formula, symmetry, case, theory, remark, result, experimental value
Al2SiO5, Cmcm, -, GGA-PBEsol, -, relative energy vs. the P1̄ polymorph 75.31 meV/atom, -
TaMo3N4, C2/m, -, GGA-PBEsol, -, heat of formation -0.77 eV atom⁻¹, -
cubic AuPtEu₂, "Fm3̄m, cubic", +2.4% biaxial strain parallel to (001), GGA-PBE, doubtful, DOS near EF (about ±0.2 eV) 1.374 states/eV per atom; spin polarization around the Fermi energy 66.75 %, -
orthorhombic NbPb₂ScO₆, "Amm2, orthorhombic", "-4.5% biaxial strain parallel to (100), zero out-of-plane strain", GGA-PBE, -, theoretical band gap 2.47 eV, "unstrained NbPb2ScO6 (alloy, Pm-3m): band gap 3.2 eV (optical absorption edge)"
hexagonal ordered W₀.₇₅Mo₀.₂₅Te₂, "P6̄m2, hexagonal", -1.5% biaxial strain parallel to (0001), DFT-LDA, -, harmonic average of the effective mass of holes over crystal directions 0.551 m₀, -
Bi2PCl2I, -, sheet, rev-vdW-DF2, -, ionization energy 5.17 eV, -
monoclinic ZnMgSi₂O₆, "Cm, monoclinic", -, GGA-PBEsol, -, theoretical band gap 3.41 eV, -
rhombohedral NbTaAg₂O₆, "R3, rhombohedral", -, MACE-MPA-0 (machine-learned potential), -, isotropic shear modulus μ (Hill approximation) 12.49 GPa; Young's modulus (Voigt–Reuss–Hill average) 35.60 GPa; elastic modulus C11 163.3 GPa; elastic modulus C12 100.8 GPa; elastic modulus C13 49.79 GPa; elastic modulus C33 76.19 GPa, -
tetragonal Ni₃Pd, "P4/mmm, tetragonal", -3.6% [110] uniaxial strain, LDA (VWN), -, DOS near EF (about ±0.2 eV) 1.824 states/eV per atom; spin polarization around the Fermi energy -76.64 %; maximum local spin moment 0.700 μ_B, -
ScIn2GaO6, R3, -, GGA-PBEsol, -, heat of formation -2.19 eV atom⁻¹, -
trigonal VNb₃Ti₂N₆, "P3m1, trigonal", +2% biaxial strain parallel to (0001), PET-OMat-S (machine-learned potential), -, energy relative to the unstrained structure 5.289 meV/atom; direction-averaged in-plane stress σip (positive for tension) 4.085 GPa, -
RuCoPd2Si8, P4mm, -1.5% biaxial strain in the (001) plane, GGA-PBEsol, -, mean atomic volume 14.5 Å^3/atom, -
tetragonal NbHfO₄, "P4̄m2, tetragonal", at 1.5 gigapascals, revTPSS, -, DOS near EF (about ±0.2 eV) 0.660 states/eV per atom, -
hexagonal TiSnO₂, "P6̄, hexagonal", -, GGA-PBEsol, -, mean atomic volume 14.0 Å^3/atom, -
tetragonal SnP, -, -1% biaxial strain parallel to (001), PBEsol+D3(BJ), -, DOS near EF (about ±0.2 eV) 0.247 states/eV per atom; ⟨vF⟩ 13.51 10⁵ m/s, -
hcp Mg, -, -, BLYP, -, bulk modulus B0 32 GPa, bulk modulus 35.6 GPa (experimental value quoted from the AIP Handbook)
Ca2TiSiO6, P4/mmm, -0.75% uniaxial strain along [001], PW91, -, theoretical band gap 2.17 eV, -
rhombohedral ordered In₀.₂Al₀.₈Sb, "R3m, rhombohedral", -, PET-OMAD-S (machine-learned potential), -, mean atomic volume 30.1 Å^3/atom, -
Mg2HfGeO6, R3, -, DFT-LDA, -, mean atomic volume 10.2 Å^3/atom, -
hexagonal PbMgLi₂, "P6₃/mmc, hexagonal", -, GGA-PBEsol, -, isotropic shear modulus μ (Hill approximation) 20.98 GPa; Young's modulus (Voigt–Reuss–Hill average) 50.73 GPa; elastic modulus C11 77.51 GPa; elastic modulus C12 29.02 GPa; elastic modulus C13 0.35 GPa; elastic modulus C33 57.74 GPa, -
rhombohedral AlYO₃, "R3̄c, rhombohedral", +0.75% biaxial strain parallel to (0001), HSE06@PBE, -, theoretical lowest direct bandgap 7.014 eV, -
orthorhombic NiPtCoMn, "Pmmm, orthorhombic", -, GGA-PBEsol, -, a 3.588 Å; b 3.609 Å; lattice parameter c 3.667 Å; theoretical density 12.86 g/cm3; average nearest-neighbor distance 2.544 Å; shortest bond length from Pt to its first coordination sphere 2.544 Å, -
cubic PbNb₃, "Pm3̄m, cubic", -, GGA-PBE, "doubtful: the k-mesh, or the interpolation on it, may be too coarse", DOS near EF (about ±0.2 eV) 1.042 states/eV per atom; ⟨vF⟩ 3.164 10⁵ m/s, -
HgZn4S5, R3m, -, Stillinger-Weber (force field), -, elastic modulus C44 21.06 GPa, -